DFT results

formula; symmetry; system; experiment; functional; remark; result
1T-TiTe2; P-3m1; Pt substituting for Ti, 1 in 9; -; rev-vdW-DF2; -; "cell length a 3.768 Å; unit-cell parameter c 6.500 Å; mean dopant–neighbour distance over the 6 closest atoms 2.744 Å; relative change in volume per atom 0.502 %"
NiCo2S4; I41/amd; Ga substituting for Ni, 1 in 4; -; DFT-r2SCAN; -; "cell length a 6.629 Å; unit-cell parameter c 9.378 Å; mean dopant–neighbour distance over the 4 closest atoms 2.279 Å; relative change in volume per atom 2.682 %"
MnFe5Ni4; P4/mmm; -; -; DFT-PBEsol; -; "cell length a 2.434 Å; unit-cell parameter c 18.15 Å"
Y9In3N2; P-3m1; Cl substitutional on N (Cl_N), site fraction 1/4; -; DFT-r2SCAN; -; "cell length a 6.903 Å; unit-cell parameter c 8.502 Å; mean dopant–neighbour distance over the 6 closest atoms 2.587 Å; relative change in volume per atom 3.105 %"
Mg5ZnO6; P4/mmm; Al substitutional on Zn (Al_Zn), site fraction 1/4; -; DFT-r2SCAN; -; "cell length a 2.991 Å; unit-cell parameter c 12.65 Å; mean dopant–neighbour distance over the 6 closest atoms 1.952 Å; relative change in volume per atom 0.617 %"
15R-ZnS; R3m; -; a = 3.82, c = 46.8 Å (15R, hexagonal axes); DFT-PBEsol; -; "cell length a 3.787 Å; unit-cell parameter c 46.47 Å"
SrLa2; I4/mmm; -; -; DFT-r2SCAN; -; "cell length a 3.851 Å; unit-cell parameter c 17.21 Å; crystal density 4.756 g/cm³; ⟨d_NN⟩ 3.713 Å; min. internuclear distance 3.644 Å"
CdZn7S7Se; Pm; -; -; DFT-r2SCAN; -; "cell length a 6.712 Å; unit-cell edge length b 3.857 Å; unit-cell parameter c 12.74 Å"
MgCdZn4Te6; P1; -; -; DFT-r2SCAN; -; "cell length a 4.404 Å; unit-cell edge length b 8.852 Å; unit-cell parameter c 9.877 Å"
CaPtAs; I41md; -; a = 4.18, c = 43.7 Å (tetragonal noncentrosymmetric CaPtAs type, x-ray diffraction); DFT-r2SCAN; -; "cell length a 4.200 Å; unit-cell parameter c 43.81 Å"
MgZrNi2; -; (110) film, about 9 Å thick; -; DFT-PBEsol; -; "cell length a 4.364 Å; unit-cell edge length b 6.172 Å; ⟨d_NN⟩ 2.561 Å; distance between the outermost atomic planes 6.862 Å"
Co2AlSi2; P-3m1; Pt substitutional on Al (Pt_Al), site fraction 1/6; -; DFT-r2SCAN; -; "cell length a 3.922 Å; unit-cell parameter c 4.580 Å; mean dopant–neighbour distance over the 6 closest atoms 2.455 Å; relative change in volume per atom 1.383 %"
In7As3Sb4; Cm; -; -; DFT-r2SCAN; -; "cell length a 7.803 Å; unit-cell edge length b 4.505 Å; unit-cell parameter c 25.86 Å"
Y8SiBi3Te4; R-3m; -; -; DFT-r2SCAN; -; "cell length a 8.776 Å; unit-cell parameter c 21.46 Å"
NiAs-type TiS; -; Co substitutional on Ti (Co_Ti), site fraction 1/18; -; DFT-r2SCAN; doubtful: the cells may be in different spin or electronic states, so their differences needn't come from the stated change; "cell length a 3.331 Å; unit-cell parameter c 6.304 Å; mean dopant–neighbour distance over the 6 closest atoms 2.471 Å; relative change in volume per atom 2.153 %"
CaY2ZrP4; P2/m; -; -; DFT-r2SCAN; -; "cell length a 6.816 Å; unit-cell edge length b 3.953 Å; unit-cell parameter c 6.896 Å"
IrCo11; P-6m2; -; -; DFT-PBEsol; -; "cell length a 2.509 Å; unit-cell parameter c 23.89 Å"
CaN6; Fddd; -; a = 5.954, b = 11.036, c = 11.331 Å (single crystal, single-crystal X-ray diffraction, on the paper's own axes), density 2.2 g/cm³; DFT-r2SCAN; -; "cell length a 5.923 Å; unit-cell edge length b 11.06 Å; unit-cell parameter c 11.26 Å; crystal density 2.235 g/cm³; ⟨d_NN⟩ 1.369 Å; mean bond length at the Ca site for 8-fold coordination 2.565 Å"
Ba2Mg6Ga3; P31m; Sn substitutional on Ga (Sn_Ga), site fraction 1/9; -; DFT-r2SCAN; -; "cell length a 8.689 Å; unit-cell parameter c 4.675 Å; mean dopant–neighbour distance over the 5 closest atoms 2.946 Å; relative change in volume per atom 0.895 %"
Zr3O; P6322; Mo substituting for Zr, 1 in 18; -; DFT-r2SCAN; -; "cell length a 5.626 Å; unit-cell parameter c 5.170 Å; mean dopant–neighbour distance over the 2 closest atoms 2.201 Å; relative change in volume per atom -1.737 %"
BaCo2Si2; I4/mmm; -; -; DFT-r2SCAN; -; "cell length a 3.899 Å; unit-cell parameter c 12.29 Å"
8H-SiC; P6_3mc; Fe substitutional on Si (Fe_Si) (site 1 of 4), 3.12% Fe substitution; -; DFT-HSE06; -; "cell length a 3.073 Å; unit-cell parameter c 20.10 Å; mean dopant–neighbour distance over the 4 closest atoms 1.895 Å; relative change in volume per atom 0.105 %"
Pt5Ni4; -; (001) film, about 8 Å thick ({210} on the underlying cubic axes); -; DFT-PBEsol; -; "cell length a 3.722 Å; unit-cell edge length b 8.410 Å; ⟨d_NN⟩ 2.487 Å; distance between the outermost atomic planes 6.235 Å"
A15 Cr3Si; -; Fe substitutional on Si (Fe_Si), 25% Fe substitution; -; DFT-r2SCAN; -; "cell length a 4.489 Å; mean dopant–neighbour distance over the 12 closest atoms 2.517 Å; relative change in volume per atom 0.598 %"
Hf3Co2Si3; Cmcm; -; -; DFT-r2SCAN; -; "cell length a 3.800 Å; unit-cell edge length b 9.899 Å; unit-cell parameter c 12.71 Å; crystal density 10.24 g/cm³; ⟨d_NN⟩ 2.433 Å; mean bond length at the Si site for 9-fold coordination 2.602 Å"
ZrS2I2; C2/m; -; -; r²SCAN+D3(BJ); -; "cell length a 7.290 Å; unit-cell edge length b 12.35 Å; unit-cell parameter c 7.484 Å"
Zr2Al3; Fdd2; In substitutional on Al (In_Al) (10-fold site), site fraction 1/18; -; DFT-r2SCAN; -; "cell length a 9.620 Å; unit-cell edge length b 14.02 Å; unit-cell parameter c 5.579 Å; mean dopant–neighbour distance over the 10 closest atoms 2.935 Å; relative change in volume per atom 1.010 %"
Si4CGe3; Pmm2; Sn substitutional on C (Sn_C), site fraction 1/4; -; DFT-r2SCAN; -; "cell length a 3.774 Å; unit-cell edge length b 7.576 Å; unit-cell parameter c 5.328 Å; mean dopant–neighbour distance over the 4 closest atoms 2.550 Å; relative change in volume per atom 5.712 %"
In2Ga4As3Sb3; P31m; Cd substitutional on In (Cd_In), site fraction 1/6; -; DFT-r2SCAN; -; "cell length a 7.371 Å; unit-cell parameter c 7.022 Å; mean dopant–neighbour distance over the 4 closest atoms 2.689 Å; relative change in volume per atom -0.422 %"
BaZnCO3F2; P63/m; H substituting for F, 1 in 12; -; DFT-r2SCAN; -; "cell length a 4.865 Å; unit-cell parameter c 9.748 Å; mean shortest interatomic distance from the doping site 1.628 Å; relative change in volume per atom -0.146 %"
Ca2Zn3In; Cm; Hg substitutional on In (Hg_In), site fraction 1/4; -; DFT-r2SCAN; -; "cell length a 10.70 Å; unit-cell edge length b 4.588 Å; unit-cell parameter c 7.386 Å; mean dopant–neighbour distance over the 10 closest atoms 3.049 Å; relative change in volume per atom -0.566 %"
CsCl-type ScCo; -; -; a = 3.16 Å (CsCl type); DFT-r2SCAN; -; cell length a 3.132 Å